First-principles data

According to r2SCAN+SOC, Sc2VC2 [C2/c] has an E_form of -0.71 eV atom⁻¹.

According to HSE06, La2Au3Ag [Pmm2] (remark: doubtful: it includes the strain energy of another functional's geometry) has an E_form of -0.70 eV atom⁻¹.

According to vdW-DF2, LaRuIrP2 [I-4m2] has an E_form of -0.87 eV atom⁻¹.

At the LDA level, Lu2C3N6 [C2/m] shows an E_form of -0.96 eV atom⁻¹.

At the HSE06 level, Ti2Cu3Ga [P4/mmm] shows an E_form of -0.10 eV atom⁻¹.

At the PET-OMat-S (machine-learned potential) level, YTiCu2 [P4/mmm] shows an E_form of -0.10 eV atom⁻¹.

According to r2SCAN+D3(BJ), Ga6Se5S [Cm] has an E_form of -0.70 eV atom⁻¹.

According to rVV10, TiReS3Se [P3m1] has an E_form of -0.78 eV atom⁻¹.

At the OFR2 level, Hf2ZrNbN4 [P3m1] (remark: doubtful: it includes the strain energy of another functional's geometry) shows an E_form of -1.79 eV atom⁻¹.

According to HSE06, CaMgPt2Al [I-4m2] has an E_form of -0.97 eV atom⁻¹.

At the PBEsol level, Ag2SnSTe2 [Cmc21] shows an E_form of -0.11 eV atom⁻¹.

Experiment gives MgSe (Fm-3m) a formation enthalpy of -272 kJ/mol, or -1.41 eV/atom (NaCl type (B1), 298 K). At the vdW-DF3-opt1 level, rock-salt magnesium selenide shows an E_form of -1.31 eV atom⁻¹.

At the PBEsol level, In6PSb3As2 [C2] shows an E_form of -0.12 eV atom⁻¹.

According to MS-PBEl, Au3Zn [Cmmm] (remark: doubtful: it includes the strain energy of another functional's geometry) has an E_form of -0.12 eV atom⁻¹.

At the PET-MAD-S 1.6 (machine-learned potential) level, FrTl2NbSe2S2 [Fmm2] shows an E_form of -0.99 eV atom⁻¹.

At the PET-OMAD-S (machine-learned potential) level, Al2PSb [Pmn21] shows an E_form of -0.29 eV atom⁻¹.

According to AM05, BaMgPd2In2 [P-3m1] has an E_form of -0.55 eV atom⁻¹.

At the BLYP level, Ca2Zn3O5 [R-3m] (remark: doubtful: it includes the strain energy of another functional's geometry) shows an E_form of -2.15 eV atom⁻¹.

According to r2SCAN, ScAg2Zn [Fm-3m] has an E_form of -0.22 eV atom⁻¹.

In the lab, Rb2SnCl6 (Fm-3m) shows a formation enthalpy of -1529 kJ/mol (powder, 298 K, solution calorimetry). According to LAK, rubidium hexachlorostannate(IV) [P-3m1] (remark: doubtful: it includes the strain energy of another functional's geometry) has an E_form of -1.81 eV atom⁻¹.

According to r2SCAN+SOC, ScZr2 [I4/mmm] has an E_form of 0.05 eV atom⁻¹.

According to r2SCAN, Bi2SnO5 [Cmc21] has an E_form of -1.41 eV atom⁻¹.

At the r2SCAN+rVV10+SOC level, AuPSe4 [P-1] shows an E_form of -0.07 eV atom⁻¹.

At the mBEEF level, Rb2KAlF6 [P-3m1] shows an E_form of -3.36 eV atom⁻¹.

According to WC, AgInSSe [Cc] (remark: doubtful: it includes the strain energy of another functional's geometry) has an E_form of -0.39 eV atom⁻¹.

At the HSE06 level, Hf2TaS3Te3 [P3m1] (remark: doubtful: it includes the strain energy of another functional's geometry) shows an E_form of -1.09 eV atom⁻¹.

At the r2SCAN level, Ba8SiGe3O16 [Pm] shows an E_form of -2.85 eV atom⁻¹.

According to HSE06, CaPt2GaSi [I4mm] has an E_form of -0.95 eV atom⁻¹.

At the PET-OMat-S (machine-learned potential) level, Sn3Si4C3 [R3m] shows an E_form of 0.57 eV atom⁻¹.

At the rev-vdW-DF2 level, ScNiMg [P-62m] shows an E_form of -0.29 eV atom⁻¹.

According to MS-B86bl, Be2Zr [P6/mmm] has an E_form of -0.20 eV atom⁻¹.

According to MS-PBEl, NbCdGa2 [P4/mmm] has an E_form of -0.10 eV atom⁻¹.